[r2SCAN+rVV10] tetragonal SbCl₃F₂ (#79): 2p orbital population per F atom (occupied states) = 5.6, F 2p-band center vs. VBM (occupied states) = -3.64 eV
[r2SCAN+rVV10] BaSr5Te6 (C2/m): Pugh's ratio B/G = 1.61, P-wave velocity V_P = 3.66 km s⁻¹, shear wave velocity = 2.14 km s⁻¹, average elastic wave velocity v_m = 2.37 km s⁻¹, Debye temperature T_D = 210 K, κ_min = 0.39 W/(m·K)
[DFT (r2SCAN)] rhombohedral Li₂AgScF₆ (#146): CBM effective mass = 0.67 m₀
[DFT (r2SCAN)] tetragonal Ca₂MgZnN (#123): interband part of Im ε(ω) at a photon energy of 0.5 eV = 50, interband part of Im ε(ω) at a photon energy of 0.75 eV = 39, interband part of Im ε(ω) at a photon energy of 1 eV = 21, interband part of Im ε(ω) at a photon energy of 1.25 eV = 8.4, interband part of Im ε(ω) at a photon energy of 1.5 eV = 3.9, interband part of Im ε(ω) at a photon energy of 2 eV = 2.7
[DFT (r2SCAN)] orthorhombic ErCo₃Si₂ (#74): bulk modulus B_0 = 188 GPa
[r2SCAN+U] monoclinic NaUO(PO₄) (#15): 2p orbital population per O atom (occupied states) = 4.9, O 2p-band center vs. VBM (occupied states) = -4.66 eV
[DFT (r2SCAN)] tetragonal Mg₂Si (#129): shear modulus μ = 33.0 GPa, Young modulus = 82.8 GPa, Poisson ratio (ν) = 0.26, D_calc = 2.13 g/cc, bulk modulus −V(∂P/∂V) = 55.9 GPa, universal elastic anisotropy (A_U) = 0.49; vs experiment: Mg2Si (Fm-3m): shear modulus = 47.6 GPa (Voigt average from measured stiffnesses), Young's modulus = 110 GPa (resonant ultrasound), Poisson's ratio = 0.18, bulk modulus = 55 GPa (Voigt average from measured stiffnesses); Mg2Si (fluorite, Fm-3m): density = 1.95 g/cm³ (calculated from lattice constant)
[DFT (r2SCAN)] half-Heusler ScNiBi (F-43m): bulk modulus B_0 = 99 GPa
[DFT (r2SCAN)] rhombohedral NiIr₂Pd (#166): Ni 3d PDOS at E_F (states/eV/Ni atom) = 0.79, Ir 5d PDOS at E_F (states/eV/Ir atom) = 1.18, Pd 4d PDOS at E_F (states/eV/Pd atom) = 0.81
[DFT (r2SCAN)] hexagonal Ti₆ZnBi (#187): D(E_F) with spin-orbit interaction = 0.59 per eV per atom
[DFT (r2SCAN)] orthorhombic Sr₃Ir₂Ga₂ (#57): 5d orbital population per Ir atom (occupied states) = 8.4, Ir 5d-band center vs. E_F (occupied states) = -2.05 eV, 4s orbital population per Ga atom (occupied states) = 1.5, Ga 4s-band center vs. E_F (occupied states) = -6.39 eV, 4p orbital population per Ga atom (occupied states) = 2.6, Ga 4p-band center vs. E_F (occupied states) = -2.23 eV
[DFT (r2SCAN)] monoclinic Na₃ScF₇ (#8): V_zz at the Sc nucleus = -2.12 ×10²¹ V/m², asymmetry parameter of the electric field gradient at Sc = 0.12, magnitude of C_Q(Sc) = 11.3 MHz, position of the highest-frequency peak in the scandium NQR spectrum = 2.41 MHz
[r2SCAN+rVV10] monoclinic KAuI₂Br₂ (#14): E_hull = 9 meV atom⁻¹, atomisation energy per atom = 2.50 eV/atom, D_calc = 5.21 g/cc, ΔE_f with SOC = -0.728 eV/atom
[DFT (r2SCAN)] rhombohedral ZrRh₄Al₃ (#166): CIELAB lightness L* = 74, CIELAB red-green coordinate a* = 1, yellowness (b*) = 7, metric chroma C*_ab = 7
[DFT (r2SCAN)] cubic Mg₃Ni₂In (#227): real part of the dielectric constant at a wavelength of 633 nm = -13, ε_2 at 633 nm = 25
[r2SCAN+rVV10] trigonal HgCdS₂ (#156): stiffness coefficient c11 = 82.9 GPa, stiffness coefficient c12 = 55.6 GPa, stiffness coefficient c13 = 47.5 GPa, stiffness coefficient c33 = 93.1 GPa, stiffness coefficient c44 = 12.2 GPa, stiffness coefficient c14 = 0.0 GPa
[DFT (r2SCAN)] Sr2PdZn3 (Fmmm): reflectance at a wavelength of 450 nm = 64 %, reflectance at a wavelength of 550 nm = 65 %, reflectance at a wavelength of 633 nm = 64 %, reflectance at a wavelength of 650 nm = 64 %
[DFT (r2SCAN)] trigonal La₂Au₄ZnBi (#164): ratio of absorption cross-section to particle volume for a small sphere suspended in water at wavelengths of 400 to 700 nm = 18 μm²/μm³, ratio of absorption cross-section to particle volume for a small sphere suspended in water at wavelengths of 700 to 1350 nm = 6.3 μm²/μm³
[r2SCAN+U] SrMoO3 (Ibam): NN Mo–O separation = 1.98 Å, NN Sr–O separation = 2.60 Å
[r2SCAN+rVV10] triclinic C₁₈H₂₀Cd₂N₁₀O₁₂ (#2): stiffness coefficient c24 = 7.6 GPa, stiffness coefficient c25 = -6.3 GPa, stiffness coefficient c26 = 12.2 GPa, stiffness coefficient c34 = 5.5 GPa, stiffness coefficient c35 = -9.2 GPa, stiffness coefficient c36 = -0.5 GPa
[DFT (r2SCAN)] orthorhombic AmPN₃ (#20): formation energy = -0.8 eV/atom
[r2SCAN with spin–orbit coupling] cubic Rb₆CdF₈ (#225): spin splitting ΔE_VB = 0.00 meV, valence-band spin-splitting coefficient α = 0.00 eV Å, SOC-induced conduction-band spin splitting = 0.00 meV, conduction-band spin-splitting coefficient α = 0.00 eV Å
[DFT (r2SCAN)] Hf6AgAs2 (P-62m): 4p orbital population per As atom (occupied states) = 3.7, As 4p-band center vs. E_F (occupied states) = -4.20 eV
[r2SCAN+rVV10] monoclinic AgPdTe₄ (#10): V_zz at the Ag nucleus = -5.00 ×10²¹ V/m², asymmetry parameter of the electric field gradient at Ag = 0.09, V_zz at the Pd nucleus = -3.23 ×10²¹ V/m², asymmetry parameter of the electric field gradient at Pd = 0.35, magnitude of C_Q(Pd) = 51.6 MHz, position of the highest-frequency peak in the palladium NQR spectrum = 15.1 MHz
[r2SCAN+rVV10] Tl3RhPa2Se6 (C2/m): average QTAIM charge of Tl = 0.50 e, average QTAIM charge of Rh = -0.19 e, average QTAIM charge of Pa = 2.03 e, average QTAIM charge of Se = -0.89 e
[DFT (r2SCAN)] monoclinic LiPb₂PtO₆ (#14): NN Pt–O separation = 1.99 Å, NN Li–O separation = 2.07 Å, NN Pb–O separation = 2.25 Å
[r2SCAN+U] cubic Li₆NiBr₈ (#225): formation energy = -1.5 eV/atom
[DFT (r2SCAN)] monoclinic Cr₃Sb(PO₄)₄ (#6), 121Sb Mössbauer effect: isomer shift (IS) at the Sb site relative to InSb = -12.38 mm/s, Sb Mössbauer quadrupole coupling constant e²qQ = 4.98 mm/s, V_zz at the Sb nucleus = -11.4 ×10²¹ V/m², asymmetry parameter of the electric field gradient at Sb = 0.26
[r2SCAN+rVV10] C12H14CuN4O4 (Fdd2): NN N–H separation = 1.03 Å, NN C–H separation = 1.09 Å, NN C–O separation = 1.25 Å, NN C–N separation = 1.33 Å, minimum C–C interatomic distance = 1.40 Å, NN Cu–O separation = 1.93 Å
[r2SCAN+U] RbLiUCl6 (P-31c): electron effective mass m_n* (density of states) = 17 m₀, N_c at 300 K = 1.8e+21 cm⁻³, separation between the lowest conduction band and the next one of the same spin = 0.00 eV, absolute energy difference between the majority- and minority-spin conduction band edges = 0.92 eV, valence-band hole effective mass = 45 m₀, density of states effective mass of holes = 16 m₀
[r2SCAN+rVV10] SrCa2Se3 (P-3m1): 4p orbital population per Se atom (occupied states) = 5.4, Se 4p-band center vs. VBM (occupied states) = -1.44 eV
[r2SCAN+rVV10] rhombohedral Ra₃V₂S₈ (#166): average QTAIM charge of Ra = 1.58 e, average QTAIM charge of V = 1.62 e, average QTAIM charge of S = -1.00 e